Simulation summary

lanthanum sulfide iodide in R-3m, No. 166
functional: r2SCAN+D3(BJ)
remark: doubtful: two programs disagree under rev-vdW-DF2
unit-cell edge length c: 32.89 Å

molybdenum trioxide in P6_3, No. 173, -2.4% biaxial strain in the (10-10) plane
functional: DFT (r2SCAN)
unit-cell edge length c: 4.518 Å
mass density: 5.066 g/cm³
nearest-neighbor distance averaged over all atoms: 1.759 Å
min. Mo–1NN distance: 1.755 Å
distance from molybdenum to the furthest atom in its first coordination sphere: 1.765 Å
out-of-plane strain ε⊥ for the (10-10) orientation: 1.400 %
expt.: unstrained MoO3 (molybdite, Pnma): density = 4.72 g/cm³ (calculated from X-ray cell)

AuTlSe2 in C2, No. 5
functional: DFT-PBEsol
remark: doubtful
unit-cell edge length c: 5.789 Å

CH2N4 in P1, No. 1
functional: rVV10
unit-cell edge length c: 4.935 Å
mass density: 1.621 g/cm³
nearest-neighbor distance averaged over all atoms: 1.175 Å
expt.: a = 3.725, b = 4.773, c = 4.936 Å (293 K, X-ray diffraction, on the paper's own axes)

zinc silicon arsenide in R3m, No. 160, +1% biaxial strain in the (11-20) plane
functional: DFT (r2SCAN)
unit-cell edge length c: 19.47 Å
mass density: 4.582 g/cm³
nearest-neighbor distance averaged over all atoms: 2.362 Å
min. Si–1NN distance: 2.292 Å
distance from silicon to the furthest atom in its first coordination sphere: 2.507 Å
out-of-plane strain ε⊥ for the (11-20) orientation: -0.773 %
expt.: unstrained ZnSiAs2 (chalcopyrite, I-42d): density = 4.7 g/cm³

CsRbSn2O3 in R-3m, -2.4% biaxial strain in the (10-10) plane
functional: hybrid DFT (HSE06)
unit-cell edge length c: 15.94 Å
mass density: 4.881 g/cm³
nearest-neighbor distance averaged over all atoms: 2.341 Å
min. Sn–1NN distance: 2.036 Å
distance from tin to the furthest atom in its first coordination sphere: 2.055 Å
out-of-plane strain ε⊥ for the (10-10) orientation: 0.848 %

CuAu-ordered Ga0.5Al0.5As, -0.75% biaxial strain in the (100) plane
functional: DFT (r2SCAN)
unit-cell edge length c: 5.622 Å
mass density: 4.535 g/cm³
nearest-neighbor distance averaged over all atoms: 2.443 Å
min. As–1NN distance: 2.440 Å
distance from arsenic to the furthest atom in its first coordination sphere: 2.455 Å
out-of-plane strain ε⊥ for the (100) orientation: 0.439 %

BaCdBiF in P4/nmm, No. 129
functional: DFT (r2SCAN)
remark: doubtful
unit-cell edge length c: 9.836 Å

SrCu2Te2 in I4/mmm, No. 139, +1.2% uniaxial strain along [100]
functional: hybrid DFT (HSE06)
unit-cell edge length c: 14.12 Å
mass density: 6.258 g/cm³
nearest-neighbor distance averaged over all atoms: 2.844 Å
min. Cu–1NN distance: 2.678 Å
distance from copper to the furthest atom in its first coordination sphere: 2.971 Å
mean transverse strain ε_trans: -0.209 %

CaMnSi2O6 in R-3, No. 148, -2% uniaxial strain along [11-20]
functional: hybrid DFT (HSE06)
unit-cell edge length c: 16.11 Å
mass density: 3.225 g/cm³
nearest-neighbor distance averaged over all atoms: 1.708 Å
min. Ca–1NN distance: 2.343 Å
distance from calcium to the furthest atom in its first coordination sphere: 2.369 Å
mean transverse strain ε_trans: 0.745 %
expt.: unstrained CaMnSi2O6 (johannsenite, C2/c): density = 3.52 g/cm³

hexagonal lanthanum oxide in P-3m1, No. 164, +1.6% biaxial strain in the (10-10) plane
functional: DFT (r2SCAN)
unit-cell edge length c: 6.218 Å
mass density: 6.514 g/cm³
nearest-neighbor distance averaged over all atoms: 2.422 Å
min. La–1NN distance: 2.364 Å
distance from lanthanum to the furthest atom in its first coordination sphere: 2.786 Å
out-of-plane strain ε⊥ for the (10-10) orientation: -1.759 %
expt.: unstrained La2O3 (P-3m1): density = 6.51 g/cm³ (approximate); unstrained La2O3 (hexagonal, P-3m1): a = 3.937, c = 6.13 Å

ordered Cd0.8Mg0.2S0.8Se0.2 in R3m, No. 160, +0.8% biaxial strain in the (11-20) plane
functional: DFT (r2SCAN)
unit-cell edge length c: 51.43 Å
mass density: 4.400 g/cm³
nearest-neighbor distance averaged over all atoms: 2.535 Å
min. Cd–1NN distance: 2.547 Å
distance from cadmium to the furthest atom in its first coordination sphere: 2.658 Å
out-of-plane strain ε⊥ for the (11-20) orientation: -0.787 %